DFT results

Formula, Space group, Method, Volume per atom [A^3/atom], measured
rhombohedral InRbO2, R-3m, r2SCAN meta-GGA, 15.5, -
monoclinic Ga2Cu2Te3S, C2, r²SCAN+rVV10, 24.5, -
tetragonal dimanganese antimonide, P4/nmm, r2SCAN meta-GGA, 18.8, volume = 18.17 Å³/atom (diffraction)
rhombohedral CuSrBaSi, R3m, r²SCAN+rVV10, 33.3, -